Calculated properties

Compound; Space group; System; Functional; Remark; Result; experiment
LaYS3; P21/m; (100) surface, 15.6 Å film; hybrid DFT (HSE06); -; theoretical band gap 1.96 eV; -
Zr2TiC3; I4/mmm; -; HSE03; -; DOS within ~0.4 eV of EF 0.112 states/eV per atom; -
Nb2C; P-3m1; substitutional Ge impurity at the Nb site, 1 in 18; DFT (r2SCAN); -; "unit-cell parameter a 3.122 Å; c 5.003 Å; avg. dopant–NN distance (3 neighbors) 2.562 Å; volumetric strain based on volume per atom -0.214 %"; -
Mg3CdS4; P-43m; substitutional Ga impurity at the Cd site, 1 in 8; PBEsol+D3; doubtful: it includes the strain energy of another functional's geometry; energy of substitution 0.99 eV; -
Be2HgZnSe4; Cm; -; hybrid DFT (HSE06); -; "unit-cell parameter a 13.15 Å; b lattice parameter 3.897 Å; c 6.779 Å; calculated density 5.818 g/cc; average nearest-neighbor distance 2.311 Å; lattice angle β of the conventional cell 99.76 °"; -
Sr2LaTe3; P-3m1; (11-20)-oriented surface, 9.2 Å film; vdW-DF; doubtful: it includes the strain energy of another functional's geometry; γ_surf 0.69 J m-2; -
NiGeP3; Cc; -; DFT (r2SCAN); -; formation energy per atom -0.22 eV/atom; -
Sc7NiCl12; R-3; Zr substituting for Sc (next to 6 Cl), 1 in 14; DFT (r2SCAN); -; energy of substitution 1.82 eV; -
NiAgS4; P2/c; neutral Ag vacancy defect, 24-atom cell; r²SCAN+rVV10; -; DOS within ~0.4 eV of EF 0.573 states/eV per atom; -
Ti2VMoC4; R3m; W substituting for V, 1 in 4; SevenNet-l3i5 (machine-learned potential); -; energy of substitution 0.57 eV; -
RuPdAs; F-43m; neutral Pd vacancy defect, 48-atom cell; r²SCAN+D3(BJ)-ATM; -; DOS within ~0.4 eV of EF 0.531 states/eV per atom; -
LiYS2; I41/amd; (001) surface, 11.0 Å film; hybrid DFT (HSE06); -; theoretical min. direct gap 3.101 eV; -
Pd2GeO6; -; substitutional As impurity at the O site (next to 2 Ge and 1 Pd) in a sheet, 1 in 30; HISS; doubtful; ionization potential (IP) 7.93 eV; -
Ru2ZnAl3; P4/mmm; (110)-oriented surface, 8.8 Å film; r²SCAN+SOC; -; vacuum work function 4.63 eV; -
FeIr2Rh; I-4m2; (100)-oriented surface, 7.5 Å film; DFT (r2SCAN); -; γ_surf 2.76 J m-2; -
Ti2W2C3; C2/m; -; DFT-PBEsol; -; DOS within ~0.2 eV of EF 0.338 states/eV per atom; -
Al2SiS; I-42d; -; DFT (LDA); doubtful: it includes the strain energy of another functional's geometry; formation energy per atom -0.40 eV/atom; -
CaCl2-type PtO2; -; -; r²SCAN+D3(BJ); -; theoretical band gap 0.87 eV; PtO2 (P-3m1): band gap 1.8 eV (nanostructure, quoted from Jin et al.)
BaNiO3; P63mc; Ta substituting for Ni, 1 in 6; PBE0; doubtful; theoretical maximum gap around the Fermi energy 2.306 eV; -
Cu3Si; Pm-3m; -; BEEF-vdW; doubtful: it includes the strain energy of another functional's geometry; formation energy per atom 0.00 eV/atom; Cu3Si (phase not stated): formation enthalpy -13.6 kJ/mol, or -0.0352 eV/atom
ScAsS; P4/nmm; neutral S vacancy, 48-atom cell; PBE0; doubtful: the moment doesn't fit the electron count, so bands are partly filled on this k-mesh; "total spin moment ms of the cell 0.750 μB; maximum site-projected spin moment 0.075 μB"; -
TiCu3S4; I-42m; -; DFT (LDA); -; DOS within ~0.4 eV of EF 0.698 states/eV per atom; -
MgAuAg3; Cmcm; (001)-oriented surface, 8.1 Å film; DFT (r2SCAN); -; vacuum work function 4.13 eV; -
MoRu6; -; (001) film, about 12 Å thick ({210} on the underlying cubic axes), with Co for the outermost Ru; DFT-PBEsol; -; "average nearest-neighbor distance 2.531 Å; vertical distance between the top and bottom atoms 10.45 Å; nearest-neighbour distance from a substitution site to the rest of the slab 2.417 Å"; -
ZrRuSb; F-43m; Ge substituting for Sb, 1 in 8; DFT (r2SCAN); -; "unit-cell parameter a 6.292 Å; avg. dopant–NN distance (4 neighbors) 2.696 Å; volumetric strain based on volume per atom -1.049 %"; -
PdPtNi2Ge2; P4mm; Cu substituting for Pd, 1 in 4; WC; doubtful: it includes the strain energy of another functional's geometry; energy of substitution 1.32 eV; -
BaRh6Si4; P-6m2; -; DFT-PBEsol; -; DOS within ~0.4 eV of EF 0.366 states/eV per atom; -
Nb2WTiO8; Cmmm; -; PET-OMAD-S (machine-learned potential); -; lowest optical phonon frequency at Γ (imaginary shown as negative) 74.92 cm-1; -
Rb2MgCdF6; Fm-3m; neutral F interstitial, 30-atom cell, from the pure elements; hybrid DFT (HSE06); doubtful: it includes the strain energy of another functional's geometry; E_form 1.37 eV; -
Cd2SSe; P3m1; (11-20)-oriented surface, 4.2 Å film; DFT (LDA); -; ionization potential (IP) 6.20 eV; -
Sn3Ge8Si; P3m1; substitutional Ga impurity at the Si site, 1 in 4; hybrid DFT (HSE06); -; theoretical electronic gap between occupied and empty levels 0.000 eV; -
In5GaP5Sb; Pmm2; neutral P vacancy defect (site 4 of 5), 24-atom cell; MS1; doubtful; "total spin moment ms of the cell 0.481 μB; maximum site-projected spin moment 0.064 μB"; -